GGA-PBEsol gives V2LiO4 [P21/m] (-4.5% uniaxial strain along [001]) a theoretical band gap E_g of 0.00 eV.
GGA-PBEsol gives In6P3As2Sb [P-4m2] (-1.2% uniaxial strain along [110]) a strain-induced change in total energy of 0.571 meV/atom and a σ_uniaxial (tensile > 0) of -0.555 GPa.
r2SCAN meta-GGA gives a nanosheet of SnSe2 (tin diselenide) a lowest optical phonon frequency at Γ (imaginary shown as negative) of 112.3 cm-1.
DFT-LDA gives Pd2AuLi [Fm-3m] a mean atomic volume of 14.4 A^3/atom.
HSEsol gives NbPb2ScO6 [Amm2] a theoretical smallest direct gap of 3.815 eV. Experiment gives NbPb2ScO6 (alloy, Pm-3m) a band gap of 3.2 eV (optical absorption edge).
DFT-LDA gives GaIn3 [Cmmm] a ΔH_f of 0.03 eV/atom.
GGA-PBEsol predicts that α-tungsten disilicide (-1% biaxial strain in the (001) plane) has an electronic DOS in a window of about ±0.2 eV centered on the Fermi energy of 0.088 states/eV per atom, a strain-induced change in total energy of 4.464 meV/atom and a mean in-plane normal stress in the tension-positive convention of -5.468 GPa.
optB88-vdW gives GeC3O8 [C2] a mean atomic volume of 9.0 A^3/atom.
GGA-PBE gives GeC7 [P-43m] (+1% biaxial strain in the (001) plane, other dimensions held) a hole conductivity effective mass (directional harmonic mean) of 0.347 mₑ, a strain-induced change in total energy of 2.472 meV/atom and a mean in-plane normal stress in the tension-positive convention of 7.816 GPa.
DFT-LDA gives CdZn2S3 [P3m1] (on the lattice of CdZn2Se3) an elastic modulus C33 of 92.75 GPa and an elastic modulus C44 of 24.60 GPa.
DFT-LDA predicts that GaAl2As3 [Imm2] (at 1.5 GPa) (remark: doubtful) has an average electron effective mass of 0.31 mₑ.
LDA+U gives WNiCa2O6 [Fm-3m] (remark: doubtful) a hole conductivity effective mass (directional harmonic mean) of 0.597 mₑ.
DFT-LDA predicts that a sheet of WTiS2Te2 has an electronic DOS in a window of about ±0.2 eV centered on the Fermi energy of 0.717 states/eV per atom.
GGA-PBEsol gives hexagonal dysprosia a magnetic moment per atom of 2.00 μB per atom.
DFT-LDA gives VCaAsO6 [Cm] (+1% biaxial strain in the (001) plane) (remark: doubtful) an average electron effective mass of 4.47 mₑ.
optB88-vdW gives Al2PSb [P3m1] a theoretical band gap E_g of 0.27 eV.
GGA-PBE gives AlGa5N5P [P3m1] (+4.5% biaxial strain in the (0001) plane, other dimensions held) a mean nearest-neighbor separation of 2.033 Å, a shortest N–X distance (X in the first shell) of 1.994 Å and a distance from nitrogen to the furthest atom in its first coordination sphere of 2.080 Å.
DFT-LDA predicts that AlInN2 [P3m1] (-1.5% biaxial strain in the (0001) plane) has a lowest optical phonon frequency at Γ (imaginary shown as negative) of 139.8 cm-1.
GGA-PBEsol gives TiNbSi2 [Pmm2] a density ρ of 5.513 g cm⁻³, a mean nearest-neighbor separation of 2.587 Å, a length of lattice vector a of 3.526 Å, a b-axis length of 3.772 Å, a cell length c of 4.461 Å and a mean distance between the niobium site and the 12 closest atoms of 2.785 Å.
GGA-PBE predicts that NiPtTe2 [P-3m1] has a ΔH_f of -0.20 eV/atom.
PET-OMat-S (machine-learned potential) predicts that TiTaSi4 [F222] (+1% biaxial strain in the (010) plane) has a mean atomic volume of 14.7 A^3/atom.
PBE+D3(BJ) gives TaW3Se3Te5 [Pm] a mean atomic volume of 23.1 A^3/atom.
SevenNet-l3i5+D3(BJ) (machine-learned potential) predicts that B4N3P [P-6m2] (remark: doubtful: it relaxed to a cell whose proportions differ from the given one's by over 8%) has a lowest optical phonon frequency at Γ (imaginary shown as negative) of 38.41 cm-1.
r2SCAN meta-GGA predicts that WCs2I6 [Fm-3m] has a theoretical band gap E_g of 0.00 eV.